Simulation summary

We ran r2SCAN+rVV10 on tetragonal Zr6C2N (space group P42/mnm, No. 136) and found that its mean atomic volume is 16.7 Å³/atom.
When chalcopyrite CuGaSe2 (space group I-42d) is calculated with DD-RSH-CAM with spin-orbit coupling, the calculated DD-RSH-CAM direct–fundamental gap difference Eg,dir − Eg is 0.00 eV.
We ran HSE06 with spin-orbit coupling where it matters, over all directions on In3AsTe3 (space group Cm) (carriers: both) and found that its me* is 0.10 m_0.
We ran r2SCAN+rVV10 on triclinic Ag24TcP7Te32 (space group P1, No. 1) (remark: the magnetic order is undecided) and found that its net magnetic moment μ is 0.03 μB/atom.
We ran HSE06 on triclinic NiRu11O48 (space group P1, No. 1) and found that its calculated bandgap is 2.80 eV.
When orthorhombic Rb2SiP2 (space group Ibam, No. 72) is calculated with HSE06, the mean atomic volume is 30.0 Å³/atom.
When rutile GeO2 is calculated with r2SCANh, the mean atomic volume is 9.2 Å³/atom. In experiments on GeO2 (P42/mnm), the volume is 9.26 Å³/atom (diffraction).
We ran r²SCAN on orthorhombic NbWB (111) (space group Cmcm, No. 63) (remark: on (111), with the saddle 0.41 eV below the gas) and found that its kinetic barrier to dissociative adsorption of H2O gas with the r2SCAN meta-GGA is 0.00 eV.
We ran r²SCAN on B2 MgAg (space group Pm-3m) and found that its B0 is 71 GPa. In experiments on it, the bulk modulus is 66.2 GPa (single crystal, 250 K, adiabatic).
When triclinic La4Se7S (space group P1, No. 1) is calculated with r2SCAN+D4, the ΔHf is -2.06 eV/atom.
When Sr23Ca8CuO32 (space group Pmmm) is calculated with r2SCAN0, the calculated bandgap is 4.09 eV.
When monoclinic Y2HgO4 (space group C2/m, No. 12) is calculated with HSE06, the calculated bandgap is 3.85 eV.